Computed values

revPBE+D3(BJ) run on orthorhombic tridymite (silica) in C2221, orthorhombic finished: average electron effective mass = 0.80 m₀; vs expt.: SiO2 (amorphous): electron mass = 0.5 m_e (film, tunnelling effective mass, thermally grown thin oxide, Fowler-Nordheim tunnelling)
MACE-MPA-0 (machine-learned potential) run on ε-dititanium nitride in P42/mnm, tetragonal finished: enthalpy of formation = -1.4 eV/atom; vs expt.: formation enthalpy = -397.4 kJ/mol, or -1.373 eV/atom (handbook value quoted as experimental)
MACE-MPA-0 (machine-learned potential) run on rhombohedral ordered In0.5Ga0.5AlS3 in R3, rhombohedral finished: enthalpy of formation = -0.7 eV/atom
r2SCAN run on orthorhombic S4SnW in Imma, orthorhombic, -0.5% [010] uniaxial strain finished: longest Sn bond length in the first coordination shell = 2.635 angstrom, mean transverse strain ε_trans = 0.112 %